Computed values

PBE+D3(BJ) predicts that Ti2CO2 [I-4m2] (+1.2% biaxial strain in the (110) plane) has a strain normal to the (110) plane of -1.008 %.

DFT-PBE gives Al2GaInO6 [R3] (+2% biaxial strain in the (0001) plane) an energy relative to the unstrained cell of 10.45 meV/atom and a mean in-plane stress, positive in tension of 8.359 GPa.

revPBE gives halite (common salt) (at 3 GPa) a volume of 22 Å³ per atom. As measured, NaCl (Fm-3m) at ambient pressure has a volume of 22.19 Å³/atom (diffraction).

SevenNet-l3i5 (machine-learned potential) predicts that GaSc5Y2N8 [P4/mmm] (-2% biaxial strain in the (001) plane) (remark: without LO-TO splitting) has a highest zone-center phonon of 608 cm⁻¹.

DFT-PBEsol gives silver chromium dioxide [C2/m] (+1.5% biaxial strain in the (010) plane) a magnetic moment of 0.0 μB per atom.

PBE+D3(BJ) predicts that ordered WS1.75Se0.25 [Cm] has a hole mass (harmonic mean over directions) of 0.662 m_e.

HSE06@PBE predicts that Sn3SiO8 [P2/m] has a calculated smallest direct gap of 3.302 eV.

DFT-PBEsol predicts that a freestanding sheet of titanium disulphide (on the lattice of TiSe2) (remark: doubtful) has a lowest optical phonon at the zone centre (negative if imaginary) of 93.59 cm⁻¹.

GFN1-xTB (tight binding) gives MoWS3Se [Cm] (-3% biaxial strain in the (100) plane) a hole mass (harmonic mean over directions) of 1.701 m_e.

HSE06@PBE gives HfCaRb2Se4 [C2/m] (+2.4% uniaxial strain along [100]) a calculated smallest direct gap of 1.952 eV.

PBE+D3(BJ) gives elemental selenium [P3121] (-0.8% biaxial strain in the (0001) plane) a lattice constant a of 4.029 Å, a lattice constant c of 5.156 Å, a density of 5.426 g/cm³, a mean distance to the nearest neighbour of 2.449 Å, a shortest distance from Se to its first shell of neighbours of 2.449 Å and a longest distance from Se to its first shell of neighbours of 2.449 Å. In experiments on unstrained Se (hexagonal (metallic), P3121), the density is 4.79 g/cm³. In experiments on unstrained Se (trigonal A8, P3121), a = 4.364, c = 4.959 Å (298 K).

DFT (LDA) predicts that ordered Zr0.5Ti0.5Si [Cmmm] (remark: without LO-TO splitting) has a highest zone-center phonon of 357 cm⁻¹.

WC gives TiNbMoSi6 [P2] (+1.2% biaxial strain in the (001) plane) a density of states within about 0.2 eV of the Fermi level of 0.337 states/eV per atom, an energy relative to the unstrained cell of 5.345 meV/atom and a mean in-plane stress, positive in tension of 5.069 GPa.

PET-OMat-S (machine-learned potential) predicts that Be2BVO6 [R3] has a volume of 9 Å³ per atom.

DFT-PBEsol gives Zn6SSe5 [P3m1] an electron effective mass of 0.11 electron masses.

DFT-PBE gives Co2TiWO8 [Amm2] (on the lattice of Co2ZrWO8) a largest spin moment on one atom of 2.661 μB.

GW (G0W0@PBE) predicts that B2AlP2As [P3m1] (-1.2% uniaxial strain along [0001]) has a calculated band gap of 1.4 eV.

r²SCANh gives wurtzite copper monochloride [P63mc] (+1.6% uniaxial strain along [1-100], other dimensions held) (remark: doubtful: it includes the strain energy of another functional's geometry) an energy relative to the unstrained cell of 3.364 meV/atom.

DFT (LDA) gives Ge2Ga2O5 [P-3m1] a calculated smallest direct gap of 0.899 eV.

DFT-PBEsol gives LiYO2 [I41/amd] (on the lattice of LiInO2) a mean distance to the nearest neighbour of 2.171 Å and a mean distance from the Y site to its 6 nearest neighbours of 2.191 Å.

PBE0 predicts that HfZrSn2O6 [R3m] has a calculated band gap of 4.4 eV.

HSE06@PBE gives Cd2GeSiN4 [P21] a calculated smallest direct gap of 2.892 eV.

DFT-PBE predicts that Al2YLaO6 [P4/mmm] has a bulk modulus of 197 GPa.

DFT-PBE predicts that Ni2CoTeO6 [R3] (+3% shear strain between [11-20] and [0001]) (remark: doubtful) has a density of states within about 0.2 eV of the Fermi level of 0.213 states/eV per atom, a spin polarisation near the Fermi level of -95.81 % and an energy relative to the unstrained cell of 2.860 meV/atom.

SCAN gives CoNi5Cu2Al8 [Cmmm] (remark: doubtful: it includes the strain energy of another functional's geometry) a formation energy of -0.7 eV per atom.

HSE06@PBE predicts that β-quartz GeO2 [P6222] has a calculated smallest direct gap of 4.893 eV. In experiments on GeO2 (rutile, P42/mnm), the optical gap is 5.35 eV (direct-allowed transition).

DFT-PBEsol predicts that InY5N6 [C2/m] has a mean distance from the Y site to its 6 nearest neighbours of 2.405 Å.

optB86b-vdW predicts that CuThKS3 [Cmcm] (remark: doubtful: it includes the strain energy of another functional's geometry) has a formation energy of -1.6 eV per atom.

SevenNet-l3i5 (machine-learned potential) predicts that Al8CuCoRh2Ru4 [Cmmm] has a formation energy of -0.8 eV per atom.

DFT-PBE predicts that Ti2HfN3 [P-3m1] has a density of 8.464 g/cm³, a mean distance to the nearest neighbour of 2.166 Å, a lattice constant a of 3.092 Å, a lattice constant c of 7.492 Å and a mean distance from the Hf site to its 6 nearest neighbours of 2.217 Å.

PBE+D3(BJ) predicts that ZnNaP [P63mc] (remark: doubtful: it includes the strain energy of another functional's geometry) has a formation energy of -0.4 eV per atom.

DFT (r2SCAN) predicts that CSi3O8 [P3m1] (remark: doubtful) has a hole mass (harmonic mean over directions) of 1.341 m_e.